DFT results

HSE predicts that Fr2PuCl6 (P-3m1) has a calculated band gap of 2.86 eV. HSE predicts that AgIn5Te8 (P-42m) has a calculated band gap of 1.10 eV. When it is measured, the band gap is 1.11 eV (optical). r²SCAN gives YRuF₆ (C2/m) a calculated band gap of 0.77 eV. r²SCAN gives CaHf₂Pd₉ (P4/mmm) a calculated band gap of 0.00 eV. HSE gives silver copper sulfide (Cmcm) a calculated band gap of 1.02 eV. As measured, AgCuS (room-temperature orthorhombic (beta), Cmc21) has a band gap of 0.9 eV (optical diffuse reflectance). HSE gives C₁₀H₁₄Cl₂N₈O₃ (P1̄) a calculated band gap of 4.67 eV. r²SCAN predicts that La2Y3Ga4 (P21/c) has a calculated band gap of 0.00 eV. HSE predicts that SrMn(PO₄)₂ (C2/m) has a calculated band gap of 3.31 eV. r²SCAN gives Pd2MoO6 (P42/mnm) a calculated band gap of 0.19 eV. HSE gives Rb₃Np₂PuS₆ (C2/m) a calculated band gap of 1.43 eV. r²SCAN gives Zr₃PdPt₂In₂Ga (Amm2) a calculated band gap of 0.00 eV. HSE gives Na2Li2CeO4 (C2/m) a calculated band gap of 4.33 eV. HSE gives Rb₃VO₂S₂ (Fmm2) a calculated band gap of 3.26 eV. HSE gives Ba₂MgAsP (Cmc2₁) a calculated band gap of 1.59 eV. HSE gives Rb₂MgBe₂Se₄ (C2/m) a calculated band gap of 3.53 eV. r²SCAN predicts that Sc4BCl5 (C2/m) has a calculated band gap of 0.00 eV. HSE gives CsTi₂OSe₂ (P4/mmm) a calculated band gap of 0.00 eV. HSE predicts that Na₃Sr₂NpS₆ (C2/m) has a calculated band gap of 1.82 eV. HSE gives ferropseudobrookite (iron dititanate) a calculated band gap of 1.97 eV. HSE gives half-Heusler LiInGe (F4̄3m) a calculated band gap of 0.12 eV. HSE gives C₁₇H₁₇N₃O₄ (P1) a calculated band gap of 3.77 eV. HSE predicts that Ba3In2As4 (Pnnm) has a calculated band gap of 0.72 eV. HSE gives Rb₂EuBr₄ (Pbam) a calculated band gap of 3.12 eV. HSE predicts that Rb₂TeI₂Br₄ (I4/m) has a calculated band gap of 2.22 eV. HSE gives C₅H₄N₄O (P2₁/c) a calculated band gap of 4.21 eV. r²SCAN predicts that Ti₂Cu₂Au (P4/mbm) has a calculated band gap of 0.00 eV. HSE predicts that Tb₃AcS₆ (P2₁/m) (remark: 4f levels left out) has a calculated band gap of 1.94 eV. r²SCAN gives La3Ru4Ge4 (I-43m) a calculated band gap of 0.00 eV. r²SCAN predicts that KNa₂IrO₄ (I4̄) has a calculated band gap of 0.24 eV. HSE gives La₂Nb₃O₈S₂ (Pnnm) a calculated band gap of 1.53 eV. HSE predicts that clinopyroxene zinc metasilicate has a calculated band gap of 5.55 eV. HSE gives BiAu₃O₆ (C2/m) a calculated band gap of 1.37 eV.